We ran HSE06@PBE on monoclinic SnHfGe2O8 in #3 and found that its calculated E_gap is 4.11 eV. We ran PET-OMAD-S (machine-learned potential) on MnP-type platinum silicide(001) surface (6.0 Å thick) and found that its specific surface energy is 1.62 J m⁻². We ran DFT-PBE on orthorhombic PdAuSn8(100) surface in #21 (13.2 Å thick) and found that its specific surface energy is 0.58 J m⁻². We ran vdW-DF-cx on ThCr2Si2-type LaCo2P2 in I4/mmm and found that its electronic DOS in a window of about ±0.4 eV centered on the Fermi energy is 0.789 states/eV per atom, its degree of spin polarisation around E_F is 13.68 % and its maximum local spin moment is 0.361 μB. Experimentally, it has an ordered moment of 0.46 μB (single crystal, for Co, 2 K, spontaneous magnetisation per Co).